[GFN1-xTB (tight binding)] monoclinic B2NP (space group Cm): electron effective mass m* = 2.53 mₑ
[PBEsol] lutetium tritelluride, 2D slab: DOS within ~0.2 eV of E_F = 0.327 states/eV per atom
[PBEsol] monoclinic Sn3AgAu (space group C2), +4.5% [100] uniaxial strain: atomic volume = 23 Å^3/atom
[r²SCAN+D3(BJ)] monoclinic copper(II) bromide (space group C2/m), biaxial ε_∥ = +1.6%, (001) plane: DOS within ~0.2 eV of E_F = 0.704 states/eV per atom, mean Fermi velocity ⟨v_F⟩ = 3.327 10⁵ m/s, strain energy E_s = 2.362 meV atom⁻¹, half-trace of the in-plane stress tensor (compression negative) = 0.990 GPa
[PBEsol] orthorhombic strontium stannate (space group Pnma): m_h* (harmonic average over directions) = 1.905 mₑ
[MACE-MPA-0 (machine-learned potential)] MnCuP (space group P-62m): Hill shear modulus = 41.24 GPa, E_Hill = 101.8 GPa, C11 = 114.7 GPa, C12 = 33.81 GPa, C13 = 38.62 GPa, C33 = 122.2 GPa
[rev-vdW-DF2] h-boron nitride (space group P63/mmc), biaxial ε_∥ = +3%, (0001) plane: computed smallest valence-to-conduction band gap at the same k-point = 3.289 eV [experimental value: BN (hexagonal (layered), P63/mmc): smallest direct gap 6.42 eV (film, 300 K, photocurrent excitation spectroscopy)]
[PBE+D3(BJ)] 3R-molybdenum disulfide (space group R3m), at a pressure of 4 GPa: length of lattice vector a = 3.122 Å, c = 17.21 Å, mass per unit volume = 5.488 g/cm^3, mean nearest-neighbour (NN) spacing = 2.386 Å, min. Mo–1NN distance = 2.385 Å, longest Mo bond length in the first coordination shell = 2.387 Å [experimental value: MoS2 (3-layer polytype, R3m) at ambient pressure: a = 3.17, c = 18.38 Å; MoS2 (3R, R3m) at ambient pressure: density 5.0098 g/cm³ (single crystal)]
[CHGNet 0.3.0 (machine-learned potential)] fcc cobalt: atomic volume = 11 Å^3/atom [experimental value: volume 11.13 Å³/atom (291 K, diffraction)]
[PBEsol] hcp cadmium (remark: doubtful): mean Fermi velocity ⟨v_F⟩ = 14.46 10⁵ m/s
[PET-OMat-S (machine-learned potential)] Ge2Sb2Te5 (space group Cm): atomic volume = 32 Å^3/atom
[PET-OMat-S (machine-learned potential)] monoclinic AlGa5P6 (space group Pm): atomic volume = 21 Å^3/atom